formula; space group; case; functional; result; experiment
Au4W2Ta3Mg3; P4mm, tetragonal; -; DFT-r2SCAN; net spin moment 0.00 μB/atom; -
Sb4Te3; P-3m1, trigonal; -; r2SCAN+rVV10; V/N 34.0 Å3/atom; Sb4Te3 (R-3m): volume 31.50 Å³/atom (293 K, diffraction)
ordered Zr0.25Ti0.75O2; C222, orthorhombic; -; DFT-HSE06; net spin moment 0.00 μB/atom; -
CdIn4Sn; Cmmm; -; DFT-r2SCAN; "crystallographic density D_x 7.38 g/cm3; E_coh 2.27 eV/atom; D(E_F) 0.41 per eV per atom"; -
CuNaS; R3m, rhombohedral; -; HSE06+D3; formation energy -0.68 eV/atom; -
Cu2TlSbS4; C2221, orthorhombic; -; DFT-HSE06; formation energy -0.30 eV/atom; -
ZrSc3Se4(100) surface; Pm-3m, cubic; -; DFT-r2SCAN; surface energy σ 0.32 J m⁻²; -
Rh3Mg2Dy; P4/mmm, tetragonal; -; DFT-r2SCAN; ρ(300 K) for 8 nm × 8 nm wire from r2SCAN 12.6 uOhm cm; -
wurtzite CdSe; P63mc, hexagonal; temperature: 300; r2SCAN+rVV10; r2SCAN BTE lattice thermal conductivity along c at 300 K 5.58 W/mK; thermal conductivity 6.9 W/(m K) (hexagonal, point group 6mm, single crystal, along c, 293 K)
AlInMgS4; I-4, tetragonal; bands: hse06, direction: fastest, kelvin: 300, field: 100, length: 50; ensemble Monte Carlo (on r2SCAN's valleys corrected by HSE06); "electron peak velocity v_peak 1.45 10⁷ cm/s; electric field to reach 90% of the maximum electron drift velocity 120 kV/cm; field E_p at the maximum of the electron velocity-field characteristic 170 kV/cm; percentage fall in electron velocity from its maximum on doubling the field 27 %; electron drift velocity at 100 kV/cm 1.24 10⁷ cm/s; average carrier energy for electrons under a 100 kV/cm applied field 0.092 eV"; -
famatinite Cu3SbS4; I-42m; (111) surface; DFT-r2SCAN; surface energy σ 0.34 J m⁻²; -
HfC2N4; Fddd, orthorhombic; -; r2SCAN+rVV10; formation energy -0.63 eV/atom; -
CdBe4Te5; P-4m2; -; r2SCAN+rVV10; theoretical band gap E_g 1.74 eV; -
ordered TaNiIn0.5Ga0.5; P-4m2, tetragonal; -; DFT-r2SCAN; "crystallographic density D_x 11.15 g/cm3; energy relative to competing phases 88 meV per atom; E_coh 5.31 eV/atom"; -
PdFeO2; R-3m, rhombohedral; -; r2SCAN+U, with independent particles; "365 nm k value of the film 1.42; film n at 365 nm 2.25"; -
V6Si2O13; P-1, triclinic; -; r2SCAN+U; "shear modulus G 73 GPa; Young's modulus of elasticity 193 GPa"; -